crystal & symmetry & case & method & remark & result & experiment \\
\hline
Nb$_2$TaC$_3$ & P$\bar{6}$m2 & - & PET-OMat-S (machine-learned potential) & - & bulk modulus 269 GPa & - \\
MgCd5O6 & P31m & - & revTPSS & - & theoretical band gap 0.2 eV & - \\
ordered GeSe$_{0.5}$Te$_{0.5}$ & Pmn2$_1$ & - & r2SCAN & - & mean electron effective mass 0.36 electron masses & - \\
HfZrO4 & Cmmm & - & GW (G0W0@PBE) & - & theoretical smallest direct gap 5.317 eV & - \\
selenium & P3$_1$21 & ε$_{biax}$ = +1.5% in the (0001) plane, all other strains zero & SCAN & - & theoretical band gap 0.7 eV & unstrained Se (hexagonal, P3121): band gap = 1.77 eV \\
Cs2SiBrI5 & I4mm & - & PBE & - & lowest optical phonon at the zone centre (negative if imaginary) 18.29 cm⁻¹ & - \\
ordered Ge$_{0.75}$Si$_{0.25}$ & P6$_3$mc & under biaxial strain of -0.8% in the (0001) plane & MACE-MPA-0 (machine-learned potential) & without LO-TO splitting & highest zone-center phonon frequency 347 cm⁻¹ & - \\
alpha-cesium lead iodide & - & at p = 2 GPa & PBE & - & volume 47 Å³ per atom & CsPbI3 (Pnma) at ambient pressure: volume = 47.46 Å³/atom (295 K, diffraction) \\
NbTaLi$_2$O$_6$ & R3 & - & PBE & doubtful & mean electron effective mass 2.67 electron masses & - \\
Cd$_3$SeTe$_2$ & Cm & -1% [001] uniaxial strain & PBEsol & - & lattice constant a 14.93 Å; lattice constant b 4.524 Å; lattice constant c 12.54 Å; density 5.799 g/cm³; mean distance to the nearest neighbour 2.723 Å; shortest distance from Se to its first shell of neighbours 2.641 Å & - \\
TiTaV$_2$C$_4$ & P2/c & under biaxial strain of -0.75% in the (100) plane & r2SCAN & - & volume 10 Å³ per atom & - \\
w-boron nitride & P6$_3$mc & -1.5% [0001] uniaxial strain & LDA & - & lattice constant a 2.526 Å; lattice constant c 4.113 Å; density 3.628 g/cm³; mean distance to the nearest neighbour 1.541 Å; shortest distance from B to its first shell of neighbours 1.541 Å; longest distance from B to its first shell of neighbours 1.546 Å & unstrained BN (wurtzite, P63mc): a = 2.56, c = 4.23 Å, density = 3.48 g/cm³ (300 K) \\
ordered InSe$_{0.5}$S$_{0.5}$ & P$\bar{6}$m2 & - & PET-OMAD-S+D3(BJ) (machine-learned potential) & - & shear modulus (Hill average) 18.32 GPa; Young's modulus (Hill average) 47.36 GPa; elastic constant C11 73.62 GPa; elastic constant C12 30.69 GPa; elastic constant C13 19.38 GPa; elastic constant C33 60.22 GPa & - \\
TaTi & Cmmm & - & PBE & - & density 10.75 g/cm³; mean distance to the nearest neighbour 2.841 Å; lattice constant a 3.277 Å; lattice constant b 4.643 Å; lattice constant c 4.646 Å; mean distance from the Ta site to its 14 nearest neighbours 3.030 Å & - \\
aluminum phosphate & I$\bar{4}$ & - & PBEsol & without LO-TO splitting & highest zone-center phonon frequency 1093 cm⁻¹ & - \\
ordered Sn$_{0.125}$Si$_{0.375}$Ge$_{0.5}$ & Cm & Cm-type order, 46% pairs of dissimilar atoms & HSE06 & doubtful: it includes the strain energy of another functional's geometry & energy relative to the Cm order with 42% unlike pairs -7.157 meV/atom & - \\
cubic lanthanum aluminate & Pm$\bar{3}$m & under uniaxial strain of -3% in the [001] direction, other dimensions fixed & PBE+D3 & - & theoretical smallest direct gap 3.393 eV & unstrained LaAlO3 (perovskite, R-3c): band gap = 5.6 eV \\
ordered Mg$_{0.5}$Cd$_{0.5}$Te & I$\bar{4}$2d & +1% [001] uniaxial strain & PBEsol & - & mean transverse strain -0.407 % & - \\
Ga$_4$ZnCdO$_8$ & F$\bar{4}$3m & - & GFN1-xTB (tight binding) & - & longitudinal speed of sound in a polycrystal 4.672 km/s; transverse speed of sound in a polycrystal 2.280 km/s; elastic Debye temperature 334.2 K & - \\
PdNiSi4 & R-3m & - & PBE & - & density of states within about 0.2 eV of the Fermi level 0.346 states/eV per atom & - \\
CuI & P4/nmm & +2% uniaxial strain along [110] & PBE+D3(BJ) & - & lowest optical phonon at the zone centre (negative if imaginary) 14.93 cm⁻¹ & - \\
AlGa$_2$N$_3$ & P3m1 & - & PBE+D3(BJ) & - & theoretical band gap 2.2 eV & AlGa2N3 (alloy, P63mc): band gap = 4.09 eV (film, photoluminescence peak) \\
niobium pentoxide & C2/m & - & PET-OMat-S (machine-learned potential) & without LO-TO splitting & highest zone-center phonon frequency 930 cm⁻¹ & Nb2O5 (H, P2/m): highest zone-centre phonon = 995 cm⁻¹ (298 K) \\
Fe$_2$Mn & C2/m & under biaxial strain of -0.8% in the (010) plane & MACE-MPA-0 (machine-learned potential) & - & volume 11 Å³ per atom & - \\
BiMnSbTe$_4$ & - & ultrathin sheet, ε$_{biax}$ = +1.2% in plane & r2SCAN+rVV10 & - & ionization potential 4.9 eV & - \\
Sb4SeTe5 & Cm & - & PBEsol+D3 & - & formation energy -0.1 eV per atom & - \\
tantalum disulfide & - & ultrathin sheet, ε$_{biax}$ = +0.75% in plane & MS2 & - & density of states within about 0.2 eV of the Fermi level 0.758 states/eV per atom; energy relative to the unstrained cell 1.786 meV/atom; mean in-plane stress, positive in tension 1.219 N/m & - \\
14H-silicon carbide & P3m1 & - & HSE06@PBE & - & theoretical smallest direct gap 3.987 eV & SiC (3C, F-43m): smallest direct gap = 5.8 eV (X5v-X1c critical point transition, assigned with band calculation, reflectivity) \\
Ni$_2$CoFe & R$\bar{3}$m & under biaxial strain of -1% in the (0001) plane & SevenNet-l3i5 (machine-learned potential) & - & volume 11 Å³ per atom & - \\
tungsten mononitride & P6$_3$/mmc & - & PBEsol & - & elastic constant C13 312.7 GPa; elastic constant C33 521.0 GPa; elastic constant C44 89.98 GPa; Poisson's ratio (Hill average) 0.361; longitudinal speed of sound in a polycrystal 5.814 km/s; transverse speed of sound in a polycrystal 2.712 km/s & - \\
V$_2$MnCrO$_8$ & C2/m & under biaxial strain of +1% in the (001) plane & MACE-MPA-0 (machine-learned potential) & - & volume 13 Å³ per atom & - \\
WTeMoO$_9$ & P3m1 & - & LAK & - & theoretical smallest direct gap 1.867 eV & - \\